## monoclinic tungsten diphosphide, (001) plane strained biaxially by -1%
WC results
calculated band gap E<sub>g</sub>: 0.00 eV
lab value: unstrained WP2 (Cmc21): band gap 0 eV (a metal, no gap)